Computed values

C3 Hf1 Nb4 [P63/mmc, #194] / PBE / D(E) averaged from about 0.4 eV below to about 0.4 eV above EF: 0.560 states/eV per atom
löllingite (iron diarsenide) / PBEsol / average volume per atom: 14.8 Å^3/atom; vs observed: volume 15.23 Å³/atom (diffraction)
strontium hafnium zirconium oxide (Sr3Hf2ZrO9) [P4/mmm, #123] / MACE-MPA-0 (machine-learned potential) / average volume per atom: 14.4 Å^3/atom
lithium germanide (Li2Ge5) [P4/mbm, #127] / AM05 / average volume per atom: 16.8 Å^3/atom
Al2 B2 S7 Sr1 [R32, #155] / MACE-MPA-0 (machine-learned potential) (remark: without LO-TO splitting) / highest-frequency Γ mode without LO–TO splitting: 786 1/cm
ordered Ge0.375Si0.625 [Amm2, #38], uniaxial strain ∥ [010]: -2.4%, transverse dimensions constant / GFN1-xTB (tight binding) / frequency of the lowest Γ-point optical mode (negative values denote imaginary frequencies): 60.51 1/cm
zirconium vanadium fluoride (ZrVF6) [Fm-3m, #225] / LDA / polycrystalline shear modulus in the Voigt-Reuss-Hill approximation: 38.74 GPa / VRH Young's modulus: 103.8 GPa / second-order elastic constant C11: 292.6 GPa / second-order elastic constant C12: 15.33 GPa / second-order elastic constant C44: 10.06 GPa / maximum atom-resolved spin moment: 2.501 μ_B
ordered Cd0.5Mg0.5Te [P3m1, #156], (0001) in-plane biaxial strain of -0.8% / PET-MAD-S 1.6 (machine-learned potential) / energy relative to the unstrained structure: 0.891 meV atom⁻¹ / avg. in-plane stress (+ = tension): -0.520 GPa
6H-silicon carbide, (0001) in-plane biaxial strain of +4.5% / MEAM (force field) / energy relative to the unstrained structure: 58.07 meV atom⁻¹ / avg. in-plane stress (+ = tension): 12.85 GPa
LiRuN [P63mc], +0.8% biaxial strain in the (0001) plane / PBE / average volume per atom: 12.9 Å^3/atom
Hf2VNb3N6 [P3m1] / AM05 / computed energy gap: 0.00 eV
layered perovskite distrontium ruthenate, -2.4% (001) biaxial strain, out-of-plane dimension fixed / PBE / ⟨dNN⟩: 2.109 Å / minimum distance from Ru to its nearest neighbors: 1.894 Å / longest Ru–X distance (X = first-shell neighbor): 2.103 Å
intermetallic CoNi2Sn6 [P-3m1, #164] / SevenNet-0 (machine-learned potential) / E_f: -0.16 eV/atom
intermetallic FePt2Ni [P4/mmm, #123], shear strain of +0.75% between the [100] and [001] directions / PET-OMat-S (machine-learned potential) / energy relative to the unstrained structure: 0.285 meV atom⁻¹ / σ_shear: 0.886 GPa
hafnium molybdenum nitride (Hf2MoN3) [P-3m1, #164] / PBE / E_f: -1.21 eV/atom
ordered Zn0.5Hg0.5Se0.5Te0.5 [Pmm2, #25] / PBEsol / average volume per atom: 28.2 Å^3/atom